Calculated properties

According to r2SCAN, the (11-20) surface of B2AsSb (R3m) (8.9 Å film) has an E_vac − E_CBM of 4.57 eV.

At the r2SCAN level, a two-dimensional structure of Sb4Se3Te3 (#8) (thickness 1 layer) (remark: doubtful) shows an E_vac − E_CBM of 4.48 eV.

According to HSE06, neutral antisite Se on the Te sublattice (SeTe) (site 3 of 3) in a sheet of BiSb3Se3Te3 (20-atom host supercell) (remark: doubtful) has an E_vac − E_CBM of 4.44 eV.

According to LDA, a sheet of CdI2-type MgI2 (P-3m1) (2 layers) has an E_vac − E_CBM of 2.78 eV.

According to revTPSS, the SnMgN2 (11-20) surface (#156) (8.6 Å thick film) has an E_vac − E_CBM of 4.78 eV.

At the PW91 level, the GaSb (1 1 0) surface (10.8 Å thick film) shows an E_vac − E_CBM of 4.05 eV. In experiments on the (110) surface of GaSb (F-43m), the electron affinity is 4.06 eV (single crystal, (110) face, photoelectric threshold minus gap).

According to PBE, a two-dimensional structure of In6Te3SeS2 (remark: doubtful) has an E_vac − E_CBM of 4.18 eV.

According to LDA, a two-dimensional structure of monoclinic InSe (thickness 1 layer) has an E_vac − E_CBM of 3.91 eV. Experimentally, InSe (layered, R3m) has an electron affinity of 4.45 eV (few layers).